| Compound | Space group | Case | expt. | Theory | Remark | Result |
|---|---|---|---|---|---|---|
| otherwise hydrogen-terminated 4H-SiC(000$\bar{1}$) surface with steps one bilayer high | - | reaction Br* + H* → HBr(g) (recombinative desorption) at two neighbouring atoms of a step's edge (Si-Br and Si-H), slab model with a 2.62 nm² lateral cell | - | rev-vdW-DF2//r2SCAN+rVV10 | r2SCAN+rVV10 missed its lab check on barriers; a spin crossing wasn't calculated; the saddle may be that of another motion | activation energy E$_a$ 3.84 eV; reverse activation barrier measured from the adsorbed final state 0.10 eV |
| AuCu3-type YIn$_3$ | Pm$\bar{3}$m | - | a = 4.6 Å (diffraction) | GGA-PBEsol | - | lattice parameter a 4.565 angstrom |
| H-saturated Si(111) (one H bonded to each top Si atom) after 3.5 HF per nm² have been adsorbed | - | periodic surface cell, 1.15 nm² in area | - | r2SCAN+rVV10 | a rebuilt layer, which a real surface needn't reach | mean Bader charge of added F bonded to 1 Si -0.87 e; mean length of the F-Si bonds formed by added F with Si coordination number 1 1.587 angstrom |
| bare Cu(111) | - | reaction PhNMe2 → C8H10N* + H* (by C-H scission; PhNMe2 = N,N-dimethylaniline), 0.88 nm² cell, gas at 10 Pa | - | transition-state theory on optB88-vdW//r2SCAN+rVV10 | r2SCAN+rVV10 missed its lab check on sticking probabilities; assumes that the H is carried off | log₁₀ of the net reaction rate per surface site (s⁻¹) at 150 °C, side reactions ignored -0.5; log₁₀ of the net reaction rate per surface site (s⁻¹) at 250 °C, side reactions ignored -0.6; log₁₀ of the net reaction rate per surface site (s⁻¹) at 350 °C, side reactions ignored -0.6; log₁₀ of the net reaction rate per surface site (s⁻¹) at 450 °C, side reactions ignored -0.5 |
| Hf$_{0.75}$Zr$_{0.25}$O$_2$ in the polar orthorhombic phase (space group Pca2_1, No. 29) with uncompensated V_O on 1.56% of O sites | - | zero stress, single Hf$_{24}$Zr$_8$O$_{63}$ SQS cell, homogeneous polarization switching with polar and spacer layers interchanged | - | GGA-PBEsol | not checked against measurements; another path to the same state is lower | transition-state energy for polarization switching, relative to the initial polar state 105.4 meV per formula unit |
| a 5-layer stack of BN in Ab Ca Ab Bc Cb stacking | - | sites lettered from the bottom, anions in capitals | - | HSE06 on r2SCAN+rVV10 geometries | not checked against measurements | energy of the conduction band bottom at M with the top-side vacuum level set to zero -0.988 eV; contribution of layer 1 from the bottom to the conduction band minimum 1 %; contribution of layer 2 from the bottom to the conduction band minimum 7 %; contribution of layer 3 from the bottom to the conduction band minimum 23 %; contribution of layer 4 from the bottom to the conduction band minimum 44 %; contribution of layer 5 from the bottom to the conduction band minimum 25 % |
| P replacing Al at the Σ3 (112) symmetric tilt boundary about [1$\bar{1}$0] in Cu3Au-type Al$_3$Sc | - | on the Al site under the strongest compression, 1 solute/1.64 nm² | - | r²SCAN | not checked against measurements | impurity segregation energy with respect to a substitutional lattice site in bulk Al$_3$Sc (negative if bound) -0.47 eV |
| La$_2$Te$_5$ | Cmcm | structure optimized with r2SCAN, axes chosen so that b > c > a | - | HSE | without dispersion, so weakly bound layers or chains may lie too far apart | mean Fermi velocity v$_F$ 16.1 ×10⁵ m/s |
| two-atom system of uncharged F and Sb in free space | - | interaction energy as a fraction of the bare internuclear repulsion, lowest state identified | - | scalar-relativistic r2SCAN | not checked against measurements | screening function χ at an internuclear separation of 0.2 Å 0.255; screening function χ at an internuclear separation of 0.25 Å 0.196; screening function χ at an internuclear separation of 0.3 Å 0.155; screening function χ at an internuclear separation of 0.35 Å 0.126; screening function χ at an internuclear separation of 0.4 Å 0.104; screening function χ at an internuclear separation of 0.45 Å 0.0849 |
| the gas-phase reaction Cu(iPr-fmd)2 → Cu(iPr-fmd) + iPr-fmd | - | iPr-fmd: N,N'-diisopropylformamidinato | - | PBE0-D3(BJ) | not checked against measurements | BDE at 298 K 271.2 kJ mol⁻¹; reaction entropy ΔS$_r$ (298 K, 1 bar) 218 J/(mol K) |
| gallium antimonide (GaSb) | F$\bar{4}$3m | Sb vacancy at the intrinsic stacking fault on (111), net charge +1 e | - | r²SCAN | not checked against measurements | dopant segregation energy at the site closest to the fault plane, taken from the side of the polar fault with the lower dopant energy, negative values meaning segregation is favored -0.067 eV |
| NiSi | Pnma | Nb on Si's site | - | RPBE | not checked against measurements | formation energy above that of the most favorable Nb site, at the Ni-rich extreme where the formation energy of a native defect falls to zero 0.00 eV; formation energy above that of the most favorable Nb site, at the Si-rich extreme where the formation energy of a native defect falls to zero 2.71 eV; E$_f$ − E$_f$,min for Nb sites at mid-range chemical potentials 0.84 eV |
| gaseous TiCl3(NSi2H6) | - | name: trichloro(disilylamido)titanium | - | ωB97X-D3(BJ) | - | ZPVE 1.701 eV |
| complex of one oxygen vacancy and 2 hydrogen atoms near the a-Al$_2$O$_3$/a-InGaZn$_4$O$_7$ interface | - | at a depth of 0.2 Å in amorphous Al$_2$O$_3$ from interface 1 | - | r²SCAN | one site in one model; a nearby site is lower; a lower state of another sort isn't counted; a lower structure may be missing; the passivant doesn't stay bonded at the defect; not checked against measurements | total binding energy with respect to 2 isolated H atoms (positive = stable), Fermi level at the a-InGaZn$_4$O$_7$ valence band edge 6.76 eV |
| Ag(111) slab, initially bare, with Cl surface coverage of 10.4 atoms per square nanometre | - | reaction 1/2 Cl2(g) → Cl(surface), periodic surface cell, 0.86 nm² in area | - | r2SCAN+rVV10 | this method missed its lab check; a rebuilt layer, which a real surface needn't reach | mean differential reaction energy over the range from zero to this coverage -1.60 eV; average reaction energy from 7.0 per nm² to this coverage -1.13 eV |
| CH$_3$C(C)NC(ads) → CH$_3$CC(ads) + CN(ads) on Ni(111) | - | - | - | rev-vdW-DF2 | this method missed its lab check | activation energy (E$_a$) relative to the adsorbed reactant state 1.08 eV |
| gaseous RuF3⁻ | - | quintet, anion of: ruthenium trifluoride | - | B2GP-PLYP-D3(BJ)//ωB97X-D3(BJ) | - | spin-state splitting E$_{triplet}$ − E$_{quintet}$ (no ZPE) 0.38 eV |
| vapor-phase ligand metathesis of CuI with Si$_2$H$_6$ giving CuH and SiH$_3$SiH$_2$I | - | - | - | PW6B95-D3(BJ)//ωB97X-D3(BJ) | not checked against measurements | 298 K reaction enthalpy 85.0 kJ mol⁻¹ |
| (101)-oriented α-cristobalite SiO$_2$ with a single-silanol surface concentration of 4.9 × 10¹⁴ cm⁻² | - | O atom (in C3H8AlO2; bonded to C and Al; accepting an H bond from O) of the adsorbed product of the step O-AlMe(OiPr)* + H2O → O-Al(OH)(OiPr)* + CH4 (earlier: AlMe2(OiPr) monomer binds at O-H and loses Me as CH4), areal coverage of 0.61 per square nanometer | - | r2SCAN on r2SCAN+rVV10 geometries | the product may have lower forms | Bader charge on O in the ground state -1.37 e; atoms-in-molecules (AIM) charge on O with the core vacancy present and its charge counted -0.77 e; increase in the adsorbate's Bader electron population with the core hole (an overestimate of the charge transfer) 0.13 |
| hydrogen interstitial defect in a-In-Ga-O, In/Ga = 3/1 | - | 180-atom model no. 3 | - | DD-PBE0 | a learned potential made the glass; the activation energy is too high, to judge by measurements | macroscopic migration barrier, highest saddle on the easiest long-range path minus deepest-site energy, q = +1 1.28 eV |
| step RuH$_2$(PF$_3$)$_4$* + H* → RuH(PF$_3$)$_4$* + H$_2$* on the Ru/Si-terminated (110) facet of RuSi in the CsCl structure | - | - | - | harmonic transition-state theory on r2SCAN+rVV10//rev-vdW-DF2 | the same calculation in rev-vdW-DF2 missed its lab check on barriers; only an estimate, as no saddle converged | log10(k$_f$/s⁻¹) at 200 °C, per site at unit coverages 8.7; log10(k$_f$/s⁻¹) at 300 °C, per site at unit coverages 9.4; log10(k$_f$/s⁻¹) at 400 °C, per site at unit coverages 9.9; 300 °C reverse rate constant per site at unit coverages, log10(k/s⁻¹) 9.3 |
| gas-phase dissociation InMe2(iPr) → InMe(iPr) + CH3 | - | - | - | PBE0-D3(BJ)//ωB97X-D3(BJ) | not checked against measurements | BDE(0 K) 2.55 eV |
| ligand substitution in water (C$_3$H$_2$O$_4$²⁻ + [Ga(H$_2$O)$_6$]³⁺ ⇌ [Ga(C$_3$H$_2$O$_4$)(H$_2$O)$_4$]⁺ + 2 H$_2$O) | - | ligand, in any protonation state: malonate | - | PBE0-D3(BJ)/SMD//B3LYP-D4 with 12 explicit outer waters | the same calculation in ωB97M-V/SMD missed its lab check; the method's mean absolute error on like measurements is 2.2 log units | log10 K$_{assoc}$ at T = 25 °C 12.6 |
| a free-standing (100) film of 6 cation layers cut from monoclinic (P21/c) Hf0.5Zr0.5O2 | - | Hf and Zr in alternate planes, with 1 NH3 taken up on each face per 27 Å² cell | - | LDA on r2SCAN+rVV10 geometries | not checked against measurements; sensitive to the arrangement of H | absolute difference in E$_{vac}$ between the top and bottom surfaces 0.00 eV |